## alpha-VIr (space group Cmmm)
r²SCAN+D3 results
cell volume per atom: 13.4 Å3/atom
lab value: volume = 13.67 Å³/atom (diffraction)

## rock-salt ThC (space group Fm-3m)
AM05 results
cell volume per atom: 18.5 Å3/atom

## potassium tetraborate (space group P-1, #2)
revTPSS results
cell volume per atom: 12.2 Å3/atom
lab value: volume = 11.92 Å³/atom (diffraction)

## CsErZnSe3 (space group Cmcm, #63)
HSE results
cell volume per atom: 30.4 Å3/atom
lab value: volume = 29.45 Å³/atom (153 K, diffraction)

## BaV6O11 (space group P63/mmc)
r²SCAN+D4 results
cell volume per atom: 10.6 Å3/atom

## L21 Co2TiSn
r²SCAN+rVV10 results
cell volume per atom: 13.8 Å3/atom
lab value: volume = 14.02 Å³/atom (diffraction)

## antifluorite Rb2S (space group Fm-3m)
RPBE results
cell volume per atom: 43.0 Å3/atom
lab value: volume = 37.31 Å³/atom (diffraction)

## Ba3Er2P4S16 (space group Pbcn, #60)
r²SCAN+D4 results
cell volume per atom: 24.6 Å3/atom
lab value: volume = 24.56 Å³/atom (293 K, diffraction)

## Hf5Sn3 (space group P63/mcm, #193)
GGA-PBE results
cell volume per atom: 22.1 Å3/atom
lab value: volume = 21.79 Å³/atom (diffraction)

## orthorhombic gadolinium scandate
r²SCAN0 results
cell volume per atom: 12.4 Å3/atom
lab value: volume = 12.47 Å³/atom (diffraction)

## Ba2TbNbO6 (space group I4/m, #87)
HSE06+D3 results
cell volume per atom: 14.7 Å3/atom
lab value: volume = 15.19 Å³/atom (diffraction)

## wurtzite-stannite Cu2CdGeS4 (space group Pmn21)
MS2 results
cell volume per atom: 19.7 Å3/atom
lab value: volume = 19.85 Å³/atom (diffraction)

## Cs2CdGe3S8 (space group P212121, #19)
r²SCAN0 results
cell volume per atom: 29.9 Å3/atom
lab value: volume = 28.32 Å³/atom (293 K, diffraction)

## cubic Laves phase ZrCo2
GGA-PBE results
cell volume per atom: 13.7 Å3/atom
lab value: volume = 13.89 Å³/atom (diffraction)

## CeRu4Sb12 (space group Im-3, #204)
RPBE results
cell volume per atom: 24.7 Å3/atom

## Rb2Zn3(SeO3)4 (space group P21/c, #14)
optB88-vdW results
cell volume per atom: 17.3 Å3/atom
lab value: volume = 17.32 Å³/atom (293 K, diffraction)

## sodium chlorate (space group P213, #198)
HSEsol results
cell volume per atom: 13.9 Å3/atom
lab value: volume = 14.12 Å³/atom (diffraction)

## barium chromate(V) (space group R-3m, #166)
r²SCAN+U results
cell volume per atom: 15.7 Å3/atom
lab value: volume = 15.74 Å³/atom (diffraction)

## LaNi12B6 (space group Cmc21, #36)
GGA-PBEsol results
cell volume per atom: 10.0 Å3/atom
lab value: volume = 10.37 Å³/atom (diffraction)

## A-type cerium sesquioxide
LAK results
cell volume per atom: 16.3 Å3/atom
lab value: Ce2O3 (P321): volume = 15.80 Å³/atom (diffraction)

## rhombohedral bismuth(III) telluride
B3LYP results
remark: it relaxed far from the starting structure
cell volume per atom: 51.4 Å3/atom
lab value: volume = 33.95 Å³/atom (diffraction)

## rock-salt uranium mononitride
AM05 results
cell volume per atom: 13.8 Å3/atom
lab value: volume = 14.56 Å³/atom (diffraction)

## silver dimolybdate (space group P-1, #2)
BLYP results
remark: it relaxed far from the starting structure
cell volume per atom: 15.8 Å3/atom
lab value: volume = 13.36 Å³/atom (diffraction)

## chromium(III) oxychloride (space group Pmmn, #59)
revPBE+D3 results
cell volume per atom: 15.7 Å3/atom